Calculated properties

Crystal & Symmetry & System & Functional & Remark & Result & experiment \\
\hline
Pb$_2$Sn$_2$CdTe$_5$ & P3m1, trigonal & - & BLYP & - & lowest optical phonon at the zone centre (negative if imaginary) 12.66 cm⁻¹ & - \\
InRuAs & P-62m, hexagonal & - & N12-SX & - & calculated band gap 0.0 eV & - \\
Ti$_2$Ir$_3$Al & P4/mmm, tetragonal & - & PET-OMat-S (machine-learned potential) & without LO-TO splitting & highest zone-center phonon frequency 360 cm-1 & - \\
KNa$_2$P & Fm-3m, cubic & - & LDA & - & mean electron effective mass 0.13 m_e & - \\
V2Al3 & C2/m & - & r2SCAN+SOC & - & formation energy -0.3 eV/atom & - \\
SrMgCu2Ga2 & P-3m1 & - & PET-OMAD-S (machine-learned potential) & without LO-TO splitting & highest zone-center phonon frequency 254 cm-1 & - \\
Si$_3$C$_2$Ge & I-4m2, tetragonal & +3% biaxial strain in the (100) plane, other dimensions held & HSE06 & - & density of states within about 0.2 eV of the Fermi level 0.117 states/eV per atom; energy relative to the unstrained cell 23.83 meV/atom; mean in-plane stress, positive in tension 9.664 GPa & - \\
Hg$_3$ZnS$_3$Te & Pm, monoclinic & - & rMS-RPBEl & - & volume 27 Å³/atom & - \\
MnNiO$_2$ & Cmmm, orthorhombic & at 12 GPa & LDA & - & density of states within about 0.2 eV of the Fermi level 0.715 states/eV per atom; spin polarisation near the Fermi level 13.78 %; largest spin moment on one atom 3.688 μB & - \\
Cd$_2$HgMgSe$_4$ & Pmm2, orthorhombic & - & MACE-MPA-0 (machine-learned potential) & - & lowest optical phonon at the zone centre (negative if imaginary) 25.84 cm⁻¹ & - \\
Sn$_2$TiS$_3$Se$_3$ & R3, rhombohedral & - & PBEsol+SOC & - & density of states within about 0.2 eV of the Fermi level 0.213 states/eV per atom & - \\
SbInSe$_2$Te & Cm, monoclinic & on the lattice of SbGaSe2Te & LDA & - & calculated band gap 0.0 eV & - \\
BaMg2P2 & I4/mmm & - & r²SCAN & - & calculated smallest direct gap 1.641 eV & - \\
ScGaIn$_2$S$_6$ & Pm, monoclinic & - & r²SCAN & - & lowest optical phonon at the zone centre (negative if imaginary) 47.93 cm⁻¹; mean electronic relative permittivity 5.622; long-wavelength refractive index (mean over directions) 2.371 & - \\
Cs2CoF6 & Fm-3m & - & r²SCAN & doubtful: the run may have ended in a false, metastable or unconverged electronic or spin state & volume 20 Å³/atom & volume = 19.68 Å³/atom (diffraction) \\
ZrTiV$_4$ & F-43m, cubic & - & PET-OMat-S (machine-learned potential) & - & formation energy 0.1 eV/atom & - \\
ZrTiZn & I4mm & - & r²SCAN & - & lattice constant a 3.167 Å; lattice constant c 10.91 Å; density 6.203 g/cm³; mean distance to the nearest neighbour 2.803 Å & - \\
Bi$_2$CrAlO$_6$ & R3, rhombohedral & on the lattice of Bi2CrGaO6 & BLYP & - & largest spin moment on one atom 2.749 μB & - \\
Lu$_2$H$_2$ClI$_3$ & P3m1, trigonal & - & r2SCAN+D3(BJ) & - & lowest optical phonon at the zone centre (negative if imaginary) 14.23 cm⁻¹ & - \\
Ag2InGaO4 & P-3m1 & - & r²SCAN & - & volume 13 Å³/atom & - \\
Hg$_6$STe$_5$ & C222, orthorhombic & - & Stillinger-Weber (force field) & - & lowest optical phonon at the zone centre (negative if imaginary) 45.34 cm⁻¹ & - \\
AuTlI2Br2 & C2/c & - & rVV10 & - & bulk modulus 18 GPa & - \\
ScAgSe$_2$ & R3m, rhombohedral & - & N12-SX & - & calculated smallest direct gap 2.406 eV & - \\
SnPtS$_3$Se & Cm, monoclinic & +1% uniaxial strain along [001] & rVV10 & - & energy relative to the unstrained cell 0.748 meV/atom; uniaxial stress, positive in tension 1.089 GPa & - \\